DFT results

According to SevenNet-0 (machine-learned potential), orthorhombic Sr2Bi2Se7 (Imma, #74) has a cell volume per atom of 31.6 Å³/atom.
According to r2SCAN, rhombohedral Hg7Se5Te2 (R3m, #160) (+0.75% (0001) biaxial strain) has a lattice constant a of 4.493 Å, a c of 75.93 Å, a crystallographic density Dx of 7.710 g/cc, a ⟨dNN⟩ of 2.705 Å, a shortest Te nearest-neighbour distance of 2.804 Å and a maximum first-shell Te–neighbour separation r_max of 2.846 Å.
At the LAK level, cubic KBaP (F-43m, #216) shows a formation energy of -0.86 eV atom⁻¹.
According to rSCAN, RbKNaP (P63mc) has a formation energy of -0.35 eV atom⁻¹.
At the r2SCAN level, cubic Mn3B7O13Br (moments aligned in the same direction) shows a cell volume per atom of 9.6 Å³/atom. As measured, Mn3B7O13Br (Pca21) has a volume of 9.70 Å³/atom (diffraction).
According to r2SCAN, orthorhombic Mn4FeNi3 (Pmmm, #47) has a D(E) averaged from about 0.2 eV below to about 0.2 eV above EF of 0.409 states/eV per atom, a spin polarization near EF of 39.65 % and a maximum atom-resolved spin moment of 3.702 μB.
At the r2SCAN level, orthorhombic V4CdO10 (Amm2, #38) shows a cell volume per atom of 14.7 Å³/atom.
At the PBEsol level, cubic Ga4As3Sb (P-43m, #215) shows a cell volume per atom of 24.1 Å³/atom.
At the PET-OMat-S (machine-learned potential) level, tetragonal W2Au (I4/mmm, #139) shows a formation energy of 0.39 eV atom⁻¹.
At the r2SCAN level, tetragonal TaZr4W5 (P4/mmm, #123) (same cell size and shape as TaNb4W5) shows a K0 of 247 GPa.
At the HSE06+D3(BJ) level, monoclinic C4H8Cl2N8Zn (P2_1/c, #14) (remark: doubtful) shows an effective mass of electrons of 2.57 mₑ.
According to HSE06, orthorhombic CaMn2O5 (Pmmn, #59) has a magnetic moment per atom of 0.00 Bohr magnetons per atom.